First-principles data

Na3Cl2Br [P-6m2] by PBE+D3(BJ) -> volume 23.3 Å³ per atom
CuPb2O3 [Immm] by WC (remark: doubtful: it includes the strain energy of another functional's geometry) -> formation energy -0.81 eV atom⁻¹
In4PAs2Sb [P3m1] by MACE-MPA-0+D3(BJ) (machine-learned potential) -> min. optical phonon freq. at Γ (imag. as negative) 29.74 cm^-1
IrMnTi2 [P4/mmm] by PET-OMat-S (machine-learned potential) -> volume 14.1 Å³ per atom
Bi3SbTe6 [R3m], -0.5% equibiaxial strain in (0001) by r²SCAN+D3(BJ) -> cell parameter a 4.343 angstrom, c lattice constant 62.83 angstrom, volumetric mass density 7.349 g/cm3, mean nearest-neighbour distance 3.075 angstrom, minimum distance from Te to its nearest neighbors 3.009 angstrom, first-shell Te bond distance (max.) 3.247 angstrom
CdZnSn2O6 [R3], -1.6% biaxial strain in the (0001) plane by DFT (LDA) -> effective mass of electrons 0.16 mₑ
MgSnS2 [P4mm] by DFT (LDA) -> volume 22.8 Å³ per atom
CuAlO2 [Pna21] by DFT-PBEsol -> cell parameter a 5.210 angstrom, b-axis length 6.326 angstrom, c lattice constant 5.296 angstrom, volumetric mass density 4.662 g/cm3, mean nearest-neighbour distance 1.821 angstrom, minimum distance from Al to its nearest neighbors 1.770 angstrom; vs experimental value: CuAlO2 (rhombohedral, R-3m): density 5.104 g/cm³ (X-ray)
Al3GaH12 [R-3m] by DFT-r2SCAN -> stiffness matrix element C33 93.18 GPa, stiffness matrix element C44 30.61 GPa, isotropic Poisson ratio (VRH) 0.150, polycrystalline longitudinal elastic wave velocity v_l 7.511 km/s, transverse elastic wave velocity in the polycrystal 4.818 km/s, elastic Debye temperature θ_D 697.2 K
rock salt CdO, uniaxial [110] strain of +0.8% by DFT-PBEsol -> volume 13.2 Å³ per atom; vs experimental value: unstrained CdO (Fm-3m): volume 12.95 Å³/atom (diffraction)
SrCaTi2O6 [P4/mmm] by MACE-MPA-0 (machine-learned potential) -> formation energy -3.26 eV atom⁻¹
rhombohedral TiBaO3, -0.8% equibiaxial strain in (0001) by DFT (LDA) -> strain energy E_s 1.978 meV atom⁻¹, mean in-plane stress (negative in compression) -3.348 GPa
SnZnO3 [R32], -2.4% equibiaxial strain in (0001) by DFT-PBE -> perpendicular strain ε_⊥ along the (0001) normal 2.048 %
Al6PAs5 [Pm], -4.5% biaxial strain in the (001) plane, other dimensions held by DFT (LDA) -> effective mass of electrons 0.29 mₑ
CdMgS2 [P3m1], uniaxial [11-20] strain of +1.5% by BLYP -> strain energy E_s 0.913 meV atom⁻¹, σ (uniaxial, tension positive) 0.780 GPa
PbZnF4 [Cmc21] by DFT-PBEsol -> hole effective mass (harmonic mean over directions) 2.352 mₑ
Ni3Co2Fe3 [P-4m2] by DFT-r2SCAN (remark: doubtful: it includes the strain energy of another functional's geometry) -> formation energy -0.06 eV atom⁻¹
1T-NbSe2 [P-3m1], -3% biaxial strain in the (0001) plane by r²SCAN+rVV10 (remark: without LO-TO splitting) -> highest optical phonon frequency at Γ 324 cm^-1
Hf3ZrSi2Ge2 [Pmm2], at 12 GPa by revPBE -> N(E) within ~0.2 eV of E_F 0.410 states/eV per atom
Ga4S3Te3 [Immm], at 4 GPa by DFT-r2SCAN -> volume 21.0 Å³ per atom
FeCo3 [Pm-3m] by DFT-PBEsol -> DOS at the Fermi level 1.072 states/eV per atom, average Fermi velocity 2.997 10⁵ m/s, spin polarization near the Fermi level -61.05 %, highest spin magnetic moment among all atomic sites 2.484 μB
rock salt CaTe [Fm-3m], uniaxial [001] strain of +2% by GW (G0W0@PBE) -> calculated VBM–CBM gap 2.79 eV; vs experimental value: unstrained CaTe (Fm-3m): optical gap 4.1 eV
Al3AsSb2 [I-4m2] by DFT-PBEsol -> volume 27.1 Å³ per atom
PbB2GeO6 [R-3] by DFT-PBE -> formation energy -1.86 eV atom⁻¹
Ga3NSb2 [I-4m2] by r²SCAN+rVV10 -> calculated VBM–CBM gap 0.00 eV
NiCoPt2 [I-4m2], in the unit cell of Fe2CoNi by DFT-PBEsol -> mean nearest-neighbour distance 2.452 angstrom, avg. NN distance at the Pt site (12 neighbors) 2.483 angstrom
Zn5CdS5Se [P3m1], +0.8% equibiaxial strain in (10-10) by DFT-PBE -> volume 21.9 Å³ per atom
InNaO2 [R-3m], uniaxial [11-20] strain of -1% by DFT-PBEsol -> strain energy E_s 0.820 meV atom⁻¹, σ (uniaxial, tension positive) -1.951 GPa
AlGa3Sb4 [Pmm2], uniaxial [010] strain of +0.75% by HSE06@PBE -> calculated VBM–CBM gap 0.86 eV
FeB4 [Pnnm] by DFT-r2SCAN -> N(E) within ~0.2 eV of E_F 0.307 states/eV per atom
HgZn3SeTe3 [R3m] by Stillinger-Weber (force field) -> bulk modulus K 53 GPa
La2BiScO6 [P4/mmm] by DFT-PBE (remark: doubtful: it includes the strain energy of another functional's geometry) -> formation energy -2.43 eV atom⁻¹